DFT results

[GGA-PBEsol] tetragonal Ba3 O7 V2 [#139], spins antiparallel between neighbouring (110) planes: density of states within about 0.4 eV of the Fermi level = 0.339 states/eV per atom, largest spin moment on one atom = 0.005 μB
[GGA-PBEsol] Fe5Co6Ga [Immm]: density of states within about 0.4 eV of the Fermi level = 0.772 states/eV per atom, spin polarisation near the Fermi level = -54.83 %, largest spin moment on one atom = 2.779 μB
[r2SCAN+rVV10] orthorhombic Co1 Ta1 [#51]: density of states within about 0.4 eV of the Fermi level = 0.995 states/eV per atom
[HSE06 hybrid DFT] tetragonal Cu1 F2 Sn2 Te2 [#115] (remark: doubtful): density of states within about 0.4 eV of the Fermi level = 0.358 states/eV per atom
[r2SCAN meta-GGA] FeSn [C2/m], spins ferromagnetic: density of states within about 0.4 eV of the Fermi level = 0.529 states/eV per atom, spin polarisation near the Fermi level = -43.30 %, largest spin moment on one atom = 2.452 μB [lab value: FeSn (hexagonal kagome (CoSn type), P6/mmm): ordered moment = 1.85 μB (for Fe, 100 K)]
[r2SCAN meta-GGA] monoclinic Pd8 Sn3 [#12] (remark: doubtful: the average over energy may be far from the value at the Fermi level itself, and can even change the other way): density of states within about 0.4 eV of the Fermi level = 0.394 states/eV per atom
[AM05] tetragonal Au1 Ni1 Pt1 Zn1 [#123], without spin polarization: density of states within about 0.4 eV of the Fermi level = 0.961 states/eV per atom
[r2SCAN meta-GGA] Y3Cu4Ge4 [Immm] (remark: doubtful: the average over energy may be far from the value at the Fermi level itself, and can even change the other way): density of states within about 0.4 eV of the Fermi level = 0.218 states/eV per atom
[r2SCAN meta-GGA] monoclinic C3 Ge4 Si5 [#8]: density of states within about 0.4 eV of the Fermi level = 0.258 states/eV per atom
[WC] orthorhombic ordered Al0.5In0.5 [#38]: density of states within about 0.4 eV of the Fermi level = 0.462 states/eV per atom
[DFT-LDA] triclinic C4 Mo1 Nb2 Ta1 [#2], P-1 ordering (remark: doubtful: the cells may differ in a second way, such as a distortion that only some of them made, so their differences needn't come from the stated change): density of states within about 0.4 eV of the Fermi level = 0.313 states/eV per atom
[HSE06 hybrid DFT] orthorhombic Re2 U1 [#63], (001)-plane biaxial strain: +1%: density of states within about 0.4 eV of the Fermi level = 0.950 states/eV per atom